RuCu$_{3}$ (Fm$\bar{3}$m, #225) was studied in PBE, where its total magnetic moment per atom equals 0.35 μ_B/atom.

L12 FePt3 (Pm-3m) was studied in PBE (remark: not the ground state), where its total magnetic moment per atom equals 1.05 μ_B/atom. In the lab, FePt3 (disordered, Fm-3m) shows a saturation moment per atom of 1 μB (disordered by plastic deformation, 24.9 at.% Fe).

GaAl2B3N6 (Cm) was studied in PBE+D3(BJ), where its unit-cell edge length a equals 10.99 Å, its b equals 2.707 Å, its lattice parameter c equals 8.511 Å, its ρ equals 3.738 g/cm³, its average distance from each atom to its closest neighbor equals 1.610 Å and its interaxial angle β in the conventional cell equals 122.6 degrees.

Zr$_{2}$HfO$_{6}$ (P$\bar{3}$m1, #164) (under an applied pressure of 5 GPa) was studied in MACE-MPA-0 (machine-learned potential) (remark: without LO-TO splitting), where its highest-frequency Γ mode without LO–TO splitting equals 644 cm-1.

NdGeSi (Imma, #74) was studied in PBE, where its density of electronic states g(E) within roughly 0.2 eV on either side of the Fermi level equals 1.371 states/eV per atom, its near-E$_{F}$ spin polarization equals 65.64 % and its highest spin magnetic moment among all atomic sites equals 3.100 μB.

Within HSE06, Na$_{2}$Hf$_{2}$O$_{5}$ (P4/mmm, #123) is found to have a calculated band-gap energy of 3.42 eV.

InScN$_{2}$ (P$\bar{4}$m2, #115) ((001) plane strained biaxially by -0.5%) was studied in SevenNet-l3i5+D3(BJ) (machine-learned potential), where its E(ε) − E(0) equals 0.294 meV atom⁻¹ and its average of the two in-plane principal stresses (tension taken as positive) equals -0.631 GPa.

Within PBE, WMoTe$_{4}$ (Pmmn, #59) (+1.5% axial strain along [001] at fixed cross-section) is found to have a hole effective mass (harmonic mean over directions) of 1.377 m_e.

Within PBEsol, GaN is found to have a G$_{H}$ of 108.2 GPa, a VRH Young's modulus of 272.6 GPa, an elastic tensor component C$_{11}$ of 346.4 GPa, an elastic tensor component C$_{12}$ of 127.7 GPa and an elastic tensor component C$_{13}$ of 92.01 GPa. As measured, GaN (P63mc) has a shear modulus of 121 GPa (wurtzite, single crystal, indentation), a Young's modulus of 308 GPa (single crystal), a C11 of 390 GPa (single crystal, 300 K), a C12 of 145 GPa (single crystal, 300 K) and a C13 of 106 GPa (single crystal, 300 K).

Within PBE, Sn$_{3}$Ge$_{5}$ (P3m1, #156) is found to have an average volume per atom of 28.4 Å³ per atom.

Rh$_{3}$Pd$_{2}$Ni$_{2}$ (R3m, #160) was studied in MACE-MPA-0 (machine-learned potential), where its ΔE$_{f}$ equals 0.05 eV atom⁻¹.

Within PBE+D3(BJ), W$_{3}$VS$_{8}$ (P$\bar{6}$m2, #187) ((0001) plane strained biaxially by -2.25%) is found to have a calculated band-gap energy of 0.00 eV.

Within PBEsol, rock-salt YSe (ε$_{biax}$ = +2.4% in the (001) plane, all other strains zero) is found to have a lowest Γ-point phonon frequency excluding acoustic modes (imaginary reported as negative) of 183.4 cm-1.

Within PET-OMat-S+D3(BJ) (machine-learned potential), marcasite-type RuSb$_{2}$ (Pnnm, #58) ((001) plane strained biaxially by +2%) is found to have an average volume per atom of 21.7 Å³ per atom. As measured, unstrained RuSb2 (Pnnm) has a volume of 21.05 Å³/atom (diffraction).

Within MS2, Mg$_{4}$SeTe$_{3}$ (P$\bar{4}$m2, #115) is found to have a hole effective mass (harmonic mean over directions) of 0.534 m_e.

Within PBEsol, Pb2CuTeO6 (I4/m) (-1% biaxial strain in the (001) plane) (remark: doubtful) is found to have a hole effective mass (harmonic mean over directions) of 1.154 m_e.